Simulation summary

Ca<sub>3</sub>GaN<sub>3</sub> (P2<sub>1</sub>/c, #14) by HSE06, on the structure from r2SCAN => HSE06 electronic dielectric constant 5.40
CuGa<sub>2</sub>AsTe<sub>2</sub> (I-4m2, #119) by r2SCAN+rVV10 => volumetric mass density 5.82 g/cm^3, decomposition energy (negative if stable) 17 meV per atom, cohesion energy 3.39 eV atom⁻¹
GeCl (R-3m, #166), temperature: 300, mass of: Cl, mass: 1.0 by Boltzmann equation in r2SCAN+D4, with Cl's mass set to 1 => directionally averaged κ<sub>L</sub> at 300 K from the r2SCAN phonon BTE with one element's mass altered 5.02 W/(m K), phonon thermal conductivity κ<sub>ph</sub> in the highest-κ direction at 300 K, from the Boltzmann equation with r2SCAN and a modified mass for one element 6.85 W/(m K), isotopically pure average lattice thermal conductivity at 300 K (r2SCAN, BTE, one element's mass changed) 5.14 W/(m K), r²SCAN BTE mode-averaged phonon linewidth normalized by frequency at 300 K with mass substitution on one element 7.30 %, share of κ<sub>lat</sub> due to interband phonon tunnelling at 300 K (r2SCAN, Boltzmann equation, mass substitution on one element) 6.00 %, four-phonon contribution to the total scattering rate of heat-carrying phonons at 300 K with one element's mass modified (BTE, r2SCAN) 30.0 %
YGa<sub>2</sub> (P6/mmm, #191) by DFT (PBEsol) => lowest optical phonon frequency at Γ 45 cm⁻¹, maximum phonon frequency ω<sub>max</sub> at the Gamma point (no NAC) 274 cm⁻¹, frequency of Y vibrating in phase with its periodic images 117.3 cm⁻¹
fergusonite LuNbO4 (C2/c) by r2SCAN with independent particles and HSE06's gap => Abbe number 36.7, variation of the optical absorption onset with polarisation 0.21 eV, independent-particle electronic dielectric constant 4.54, maximum theoretical power conversion efficiency (PCE) of a solar absorber layer 500 nm thick 0.0 %, abs. coeff. (589 nm) 0.00 per μm
zinc monoarsenide (Pbca, #61) by Boltzmann equation in r2SCAN => fraction of the phonon thermal conductivity carried by interband tunneling at 300 K (r2SCAN BTE) 6.25 %, r2SCAN Boltzmann-transport lattice thermal conductivity anisotropy (highest/lowest direction) at 300 K 1.24, lowest directional κ<sub>L</sub> at 300 K (r2SCAN, phonon BTE) 2.86 W/(m K), mean ratio of phonon line width to phonon frequency at 300 K (DFT-BTE, r2SCAN) 3.90 %, isotropic average of the lattice thermal conductivity tensor at 300 K (Boltzmann transport, r2SCAN meta-GGA) 3.29 W/(m K), isotropically averaged lattice contribution to the thermal conductivity for a crystallite size of 20 nm at 300 K (DFT, r2SCAN) 1.13 W/(m K); vs experiment: thermal conductivity 2 W/(m K) (295 K, total conductivity measured at 2-400 K)
Mg<sub>2</sub>IrSn (F-43m, #216) by r2SCAN, for the best-conducting or the mean polarisation (remark: above a zero of ε1 at 1.55 eV that is too damped to count) => energy of the first plasmon for the polarisation of highest conductivity or averaged over polarisations 16.38 eV
Ta2Te (P4/nmm) by r2SCAN+rVV10 => enthalpy of formation -0.26 eV atom⁻¹
spinel indium zinc sulfide by DFT (r2SCAN) => calculated E<sub>gap</sub> 1.87 eV; vs experiment: band gap 2.0 eV (powder, UV-vis absorption edge)
SrI<sub>4</sub> (C2/m, #12) by hybrid DFT (HSE06) => calculated lowest direct bandgap 2.54 eV, calculated band-gap energy (incl. SOC) 2.30 eV
LaIr2Al2 (P4/nmm), (100) surface by DFT (r2SCAN) => E<sub>vac</sub> − E<sub>F</sub> 3.89 eV
VCo4Zn3 (P4/mmm), double counting: fixed, bands: r2scan, kelvin: 600 by r2SCAN+DMFT at 600 K with a fixed double counting => relative resistivity variation (assumed scattering rate 1/τ → 0.1/τ) 87 %
Ca2Pd2Bi (Fdd2), (110) surface by DFT (r2SCAN) => specific surface energy 0.71 J m⁻²
AuGeAs (C2, #5) by hybrid DFT (HSE06) => calculated lowest direct bandgap 0.83 eV
SrPtO3 (Cmcm) by hybrid DFT (HSE06) => total magnetic moment per atom 0.00 μB/atom
Sn6S5 (C2/m) by r2SCAN+rVV10 => total magnetic moment per atom 0.00 μB/atom
zircon-type lutetium orthoarsenate by an optimally tuned hybrid with spin-orbit coupling => calculated E<sub>gap</sub> 7.32 eV
Ni<sub>2</sub>FeSbO<sub>6</sub> (R3, #146) by Boltzmann equation in r2SCAN+U (remark: without scattering by spins) => r2SCAN+U Boltzmann-transport phonon thermal conductivity anisotropy factor (highest/lowest direction) at T = 300 K 1.03, lattice thermal conductivity along the least conductive direction at 300 K (BTE, r2SCAN+U) 13.71 W/(m K), r2SCAN+U BTE lattice thermal conductivity κ<sub>lat</sub> at 300 K, averaged over x, y and z 13.86 W/(m K), average lattice thermal conductivity at 300 K for a grain size of 20 nm (r2SCAN+U) 4.18 W/(m K)
rock salt zinc(II) sulfide by DFT (r2SCAN) => enthalpy of formation -0.67 eV atom⁻¹; vs experiment: ZnS (phase not stated): formation enthalpy -206 kJ/mol, or -1.068 eV/atom (298 K)
strontium gallate (P2<sub>1</sub>/c, #14), gap: HSE06, wavelength: 589, thickness: 500 by DFT (r2SCAN) => calculated Kane energy parameter of the lowest vertical band-to-band transition 3.41 eV
Cd2ZnSe3 (Imm2) by a thermal average over PBEsol's bands (fitted to HSE06's) => electron conductivity effective mass (HSE06) 0.127 mₑ
As3Te2S (P-3m1) by vdW-DF-cx => total magnetic moment per atom 0.00 μB/atom
MgIrBr<sub>6</sub> (C2, #5) by hybrid DFT (HSE06) => calculated lowest direct bandgap 0.45 eV
BaNi<sub>2</sub>Cu<sub>3</sub> (P6/mmm, #191) by r2SCAN, for the best-conducting or the mean polarisation (remark: above a zero of ε1 at 0.61 eV that is too damped to count) => energy of the first plasmon for the polarisation of highest conductivity or averaged over polarisations 10.12 eV